r²SCAN+D3(BJ) predicts that Zn4SbP3Cl4 [Cm] has a harmonic mean of the directional hole effective masses of 0.436 mₑ.

vdW-DF3-opt1 gives SnNb2Ti [P42/mmc] a volume of 18 Å³ per atom.

DFT-PBEsol gives FeCo6Pt7 [C2/m] (+3% biaxial strain in the (001) plane) a theoretical band gap Eg of 0.0 eV.

DFT-HSE06 predicts that In2Al4As5Bi [P3m1] (-0.75% biaxial strain parallel to (0001)) has a lattice strain perpendicular to the (0001) planes of 0.355 %.

DFT-PBEsol gives AgSbSe2 [R-3m] a ΔEf of -0.2 eV/atom. Experimentally, AgSbSe2 (Fm-3m) has a formation enthalpy of -91 kJ/mol (298 K, EMF).

DFT-HSE06 predicts that bismuth oxyselenide [I4/mmm] (+1.5% strain along [100], no Poisson relaxation) has a ⟨dNN⟩ of 2.507 Å, a minimum first-shell coordination distance d_min of Se of 3.305 Å and a maximum distance from Se to its first-shell neighbors of 3.933 Å.

PBEsol+SOC predicts that Co2Mn [Fd-3m] has a density of states N(E) averaged over approximately EF ± 0.2 eV of 1.103 states/eV per atom, a highest spin magnetic moment among all atomic sites of 3.458 μB and a maximum absolute local orbital moment of 0.085 μB.

DFT-PBEsol gives Rb2CaSe2O8 [R-3m] (on the lattice of Rb2PbSe2O8) (remark: doubtful) a harmonic mean of the directional hole effective masses of 5.335 mₑ.

vdW-DF-cx predicts that Zn2Sn4S3Se3 [C2/m] has a density of states N(E) averaged over approximately EF ± 0.4 eV of 0.098 states/eV per atom.

DFT-PBEsol predicts that Sc2Bi2BaS7 [R32] has a volume of 35 Å³ per atom.

HISS gives AlIrVLi [F-43m] (with the lattice vectors of LiTaIrAl) a theoretical band gap Eg of 1.1 eV.

r²SCAN+D3(BJ) gives Nb3TeBr7 [P3m1] (with the lattice vectors of Nb3TeI7) a ⟨dNN⟩ of 2.675 Å and a d_avg (Br site to first-shell neighbours) of 2.735 Å.

DFT-PBEsol gives 21R-carborundum a volume of 10 Å³ per atom. In the lab, SiC (P3m1) shows a volume of 10.33 Å³/atom (diffraction).

optB88-vdW predicts that BiSn2LaO6 [R-3] (+0.5% axial strain in the [11-20] direction) has a conduction-band effective mass of 0.73 mₑ.

HSE06+D3 predicts that Sn2ZrS4Se2 [Cm] (+1.6% axial strain in the [010] direction) has a theoretical lowest direct band-gap energy E_dir of 1.823 eV, a harmonic mean of the directional hole effective masses of 0.452 mₑ, an energy relative to the unstrained structure of 2.421 meV per atom and a longitudinal stress in uniaxial tension (+) or compression (−) of 1.785 GPa.

DFT-PBEsol predicts that KAlSe2O8 [P-3m1] (at 8 GPa) has a lowest photon energy hν with α ≥ 10 μm⁻¹ of 4.553 eV, an optical reflectivity at a wavelength of 589 nm of 9.143 %, an index of refraction at 589 nm of 1.867, an absorption index k at 589 nm of 0.000, an index of refraction at 193 nm of 1.899 and an absorption index k at 193 nm of 0.457.